When Hf2N (P42/mnm) (+1.5% equibiaxial strain in (001)) is calculated with GGA-PBEsol, the strain normal to the (001) plane is -0.752 %. When FePt (P4/mmm) is measured, the saturation moment per atom is 1.7 μB (magnetization). When FePt (R-3m) is calculated with revTPSS, the net moment is 1.61 μB per atom. We ran r²SCAN+rVV10 on MgPbO3 (R3c) (remark: doubtful) and found that its hole mass (harmonic mean over directions) is 1.841 m_e. When K6NBr3 (Fm-3m) is calculated with PBEsol+D3, the energy of formation is -1.11 eV per atom. When YB3O6 (Ibam) (-1.2% equibiaxial strain in (100)) is calculated with PET-OMat-S (machine-learned potential), the energy relative to the unstrained cell is 3.568 meV/atom and the mean in-plane stress, positive in tension is -4.812 GPa. We ran PBE+D4 on Se (P3121) (P = 1.5 GPa) and found that its lowest optical phonon at the zone centre (negative if imaginary) is 135.3 cm⁻¹. We ran MACE-MPA-0 (machine-learned potential) on AgSn3 (P-6m2) and found that its energy of formation is 0.07 eV per atom. We ran HSE03 on InGa2N3 (P3m1) and found that its calculated smallest direct gap is 1.292 eV. When ZnSnO3 (P2/c) is calculated with GGA-PBE (remark: without LO-TO splitting), the top optical phonon is 651 cm⁻¹. When Eu2Ag8As (Amm2) is calculated with PBE+U, the lattice constant a is 4.481 Å, the lattice constant b is 18.38 Å and the lattice constant c is 6.014 Å. We ran GGA-PBE on TiMoCS (P-6m2) and found that its volume is 12.7 Å³ per atom. As measured, Rb2MnTe2 (Ibam) has a volume of 39.08 Å³/atom (diffraction). When Rb2MnTe2 (Ibam) is calculated with GGA-PBE, the volume is 40.9 Å³ per atom.